{"compound": "ruthenium silver phosphide (RuAgP)", "space_group": "F4̄3m, cubic", "method": "PET-OMat-S (machine-learned potential)", "ΔEf [eV per atom]": 0.1}
{"compound": "Fe2ZnGa", "space_group": "I4/mmm", "method": "DFT-PBEsol", "ΔEf [eV per atom]": -0.1}
{"compound": "CdZn4S2Se3", "space_group": "Imm2", "method": "PET-OMat-S (machine-learned potential)", "ΔEf [eV per atom]": -0.7}
{"compound": "Si₅Ge₆C", "space_group": "Pm, monoclinic", "method": "DFT (LDA)", "remark": "doubtful: it includes the strain energy of another functional's geometry", "ΔEf [eV per atom]": 0.2}
{"compound": "TaSi₇C₈", "space_group": "P3m1, trigonal", "method": "DFT-r2SCAN", "ΔEf [eV per atom]": -0.3}
{"compound": "Hg₂Cd₃STe₄", "space_group": "R3m, rhombohedral", "method": "DFT-PBEsol", "ΔEf [eV per atom]": -0.3}
{"compound": "lanthanum iridium gallium silicide (La₂Ir₄GaSi₃)", "space_group": "P4̄m2, tetragonal", "method": "DFT (LDA)", "ΔEf [eV per atom]": -1.0}
{"compound": "magnesium cadmium selenide (Mg₃Cd₄Se₇)", "space_group": "R3m, rhombohedral", "method": "DFT-r2SCAN", "ΔEf [eV per atom]": -1.1}
{"compound": "magnesium cadmium telluride (MgCdTe₂)", "space_group": "R3m, rhombohedral", "method": "PET-OMat-S (machine-learned potential)", "ΔEf [eV per atom]": -0.7}
{"compound": "NbV₂Se₄Te₂", "space_group": "P6̄m2, hexagonal", "method": "rev-vdW-DF2", "ΔEf [eV per atom]": -0.6}
{"compound": "Hf2ZrSiO8", "space_group": "P-42m", "method": "WC", "remark": "doubtful: it includes the strain energy of another functional's geometry", "ΔEf [eV per atom]": -3.6}
{"compound": "intermetallic Cu₆InSn", "space_group": "P6̄m2, hexagonal", "method": "GAM", "ΔEf [eV per atom]": -0.1}
{"compound": "Mg2ZnSe2Te", "space_group": "Cmc21", "method": "DFT (LDA)", "remark": "doubtful: it includes the strain energy of another functional's geometry", "ΔEf [eV per atom]": -0.9}
{"compound": "lanthanum chromium ruthenium phosphide (La₂CrRu₃P₄)", "space_group": "P4̄m2, tetragonal", "method": "MACE-MPA-0 (machine-learned potential)", "ΔEf [eV per atom]": -0.9}
{"compound": "Sr2IrH5", "space_group": "I4mm", "method": "DFT-r2SCAN", "ΔEf [eV per atom]": -0.7}
{"compound": "PdCu4Mg3Zn", "space_group": "Fmm2", "method": "PET-MAD-S 1.6 (machine-learned potential)", "ΔEf [eV per atom]": -0.2}
{"compound": "hafnium copper silicide (HfCuSi)", "space_group": "Pnma, orthorhombic", "method": "DFT-PBEsol", "ΔEf [eV per atom]": -0.7}
{"compound": "C₈H₈BrNSe₂", "space_group": "P2₁, monoclinic", "method": "rVV10", "ΔEf [eV per atom]": 0.0}
{"compound": "KBe2BO3F2", "space_group": "R32", "method": "SCAN", "remark": "doubtful: it includes the strain energy of another functional's geometry", "ΔEf [eV per atom]": -3.1}
{"compound": "intermetallic FePtNi₃", "space_group": "Imm2, orthorhombic", "method": "DFT-r2SCAN", "ΔEf [eV per atom]": -0.1}
{"compound": "lithium ruthenium oxide (Li₄RuO₄)", "space_group": "I4/m, tetragonal", "method": "DFT-r2SCAN", "ΔEf [eV per atom]": -1.7}
{"compound": "Cs2BaO2", "space_group": "P-1", "method": "DFT-PBEsol", "ΔEf [eV per atom]": -1.6}
{"compound": "intermetallic Ta₄MoIr₃", "space_group": "I4/mmm, tetragonal", "method": "PET-OMat-S (machine-learned potential)", "ΔEf [eV per atom]": -0.4}
{"compound": "CaAgPb2", "space_group": "P4/nmm", "method": "SOGGA", "ΔEf [eV per atom]": -0.3}
{"compound": "CoNi2Cu2", "space_group": "P-3m1", "method": "AM05", "remark": "doubtful: it includes the strain energy of another functional's geometry", "ΔEf [eV per atom]": 0.0}
{"compound": "barium thallium niobium oxide (Ba₂TlNbO₆)", "space_group": "R3̄, rhombohedral", "method": "DFT-HSE06", "ΔEf [eV per atom]": -2.4}
{"compound": "EuNiSi3", "space_group": "I4mm", "method": "DFT-PBEsol", "ΔEf [eV per atom]": -0.7}
{"compound": "intermetallic HfIr₅In₄", "space_group": "P4/mmm, tetragonal", "method": "OFR2", "ΔEf [eV per atom]": -0.3}
{"compound": "zirconium cadmium carbide (Zr₅Cd₂C₃)", "space_group": "R3̄m, rhombohedral", "method": "DFT (LDA)", "ΔEf [eV per atom]": -0.7}
{"compound": "orthorhombic TiCdO₃", "space_group": "Pnma, orthorhombic", "measured": "TiCdO3 (R-3): formation enthalpy = -1231 kJ/mol (298 K, Barin's thermochemical tables)", "method": "DFT-PBEsol", "ΔEf [eV per atom]": -2.3}
{"compound": "Cd2ZnSe2Te", "space_group": "P3m1", "method": "MACE-MPA-0 (machine-learned potential)", "ΔEf [eV per atom]": -0.6}
{"compound": "lutetium zirconium iron germanide (LuZrFeGe₂)", "space_group": "C2/m, monoclinic", "method": "DFT-HSE06", "ΔEf [eV per atom]": -0.4}